First-principles data

| Formula | Space group | Theory | Remark | Result | measured |
|---|---|---|---|---|---|
| wolframite-type MgMoO4 | - | PBEsol | - | εs 15.2 | MgMoO4 (C2/m): static permittivity 7 (polycrystal, microwave measurement) |
| zircon-type ScPO4 | #141 | vdW-DF-cx | - | unit cell dimension a 6.586 angstrom; unit-cell parameter c 5.800 angstrom | a = 6.571, c = 5.789 Å (xenotime (zircon-type) tetragonal, 300 K, powder XRD) |
| Na | #229 | optB86b-vdW | - | rigidity modulus μ of the isotropic aggregate 2.57 GPa; aggregate Young's modulus 6.95 GPa; ν (polycrystalline) 0.353; C11 8.6 GPa; C12 7.5 GPa; C13 7.5 GPa | shear modulus 2.52 GPa (bcc), Young's modulus 6.8 GPa (bcc), Poisson's ratio 0.32 (bcc, polycrystal, derived from measured elastic moduli), C11 7.4 GPa (bcc, 298 K), C12 6.22 GPa (single crystal, 299 K, low reliability) |
| delafossite LaCuO2 | - | BLYP | the highest of several in any direction | wavenumber of the LO mode at the zone centre 647 cm⁻¹ | - |
| ZrTe3O8 | #206 | r²SCAN+rVV10 | - | calculated minimum direct energy gap 4.21 eV | - |
| scheelite HfGeO4 | - | PBEsol | - | rigidity modulus μ of the isotropic aggregate 95.9 GPa; aggregate Young's modulus 253 GPa; ν (polycrystalline) 0.318; C11 425 GPa; C12 177 GPa; C13 140 GPa | - |
| YbAs | Fm-3m | r²SCAN | - | formation energy per atom -1.40 eV per atom | formation enthalpy -61.8 kcal/mol (NaCl structure) |
| NbSbO4 | Pna21 | B3LYP | - | calculated electronic band gap 4.07 eV | band gap 3.1 eV (powder, diffuse reflectance) |
| orthorhombic LaGaO3 | Pnma | vdW-DF3-opt2 | - | formation energy per atom -2.89 eV per atom | - |
| tantalum nitride Ta3N5 | #63 | r²SCAN, harmonic | without LO-TO splitting | maximum zone-center phonon frequency (no LO-TO splitting) 898 cm⁻¹ | Ta3N5 (orthorhombic Ta3N5, Cmcm): highest zone-centre phonon 910 cm⁻¹ (film, 300 K, Raman spectroscopy) |
| thallium mercury sulfide Tl2Hg3S4 | #15 | PBE0 | - | formation energy per atom -0.31 eV per atom | - |
| monazite EuPO4 | - | LDA | - | C33 212 GPa; C44 57.0 GPa; C66 51.9 GPa | - |
| NiSO4·H2O | C2/c | AM05 | - | C33 96.4 GPa; C44 36.1 GPa; C66 32.8 GPa | - |
| FeGe(OH)6 | P1 | r²SCAN+U | - | rigidity modulus μ of the isotropic aggregate 51.7 GPa; aggregate Young's modulus 129 GPa; ν (polycrystalline) 0.242 | - |
| LaCuOS | #129 | r²SCAN+D3 | - | unit cell dimension a 3.961 angstrom; unit-cell parameter c 8.459 angstrom | a = 4, c = 8.53 Å |
| cesium bismuth selenide CsBi3Se5 | #62 | HSE06 | - | calculated electronic band gap 1.48 eV | - |
| manganese oxide Mn2O3 | #61 | HSE06+D3 | - | calculated minimum direct energy gap 2.26 eV | Mn2O3 (ζ, perovskite, P-1): band gap 0.45 eV (direct) |
| long-period superstructure epsilon-Cu3Sn | - | SCAN | - | formation energy per atom 0.01 eV per atom | Cu3Sn (phase not stated): formation enthalpy -30.1 kJ/mol |
| cubic SrGeO3 | - | vdW-DF2 | - | bulk modulus K 134 GPa | bulk modulus 203 GPa (powder, synchrotron X-ray diffraction at 22-55 GPa) |
| PdPb2 | I4/mcm | MS2 | - | longitudinal wave velocity vl 3.01 km s⁻¹; shear wave velocity 1.37 km s⁻¹; Debye temp. 161 K | Debye temperature 152 K (calorimetric, low-temperature specific heat) |
| pyrite-type NiSe2 | #205 | PBE | - | formation energy per atom -0.23 eV per atom | formation enthalpy -108.78 kJ/mol |
| BiTeI | #156 | r²SCAN+rVV10, harmonic | without LO-TO splitting | maximum zone-center phonon frequency (no LO-TO splitting) 153 cm⁻¹ | highest zone-centre phonon 150 cm⁻¹ (trigonal layered ambient-pressure phase, single crystal, polarised Raman spectroscopy) |
| Pt | - | vdW-DF2 | - | net spin moment 0.00 Bohr magnetons per atom | - |
| gamma-CuI | - | OFR2 | - | calculated electronic band gap 1.43 eV | band gap 3.0 eV |
| stibnite (Sb2S3) | - | revPBE | it relaxed far from the starting structure; the highest of several in any direction | wavenumber of the LO mode at the zone centre 345 cm⁻¹ | - |
| Ti2Ga intermetallic | #194 | RPBE | - | cell volume per atom 16.7 Å3/atom | volume 16.15 Å³/atom (diffraction) |
| alpha-SnO | - | B3LYP | it relaxed far from the starting structure | cell volume per atom 24.9 Å3/atom | volume 18.13 Å³/atom (296 K, diffraction) |
| LaV2Al20 intermetallic | #227 | PBE+D3 | - | unit cell dimension a 14.401 angstrom | a = 14.623 Å (293 K, diffraction) |
| 1T-SnSe2 | P-3m1 | rVV10 | - | unit cell dimension a 3.938 angstrom; unit-cell parameter c 6.059 angstrom | a = 3.81, c = 6.14 Å (single crystal) |
| argyrodite-type Ag7AsS6 | - | r²SCAN0 | - | calculated minimum direct energy gap 2.51 eV | - |
| zircon-type YAsO4 | I41/amd | BEEF-vdW | - | calculated minimum direct energy gap 4.04 eV | - |
| rutile MgF2 | - | PBE | - | formation energy per atom -3.52 eV per atom | formation enthalpy -268.4 kcal/mol (single crystal, 298.15 K, reaction calorimetry) |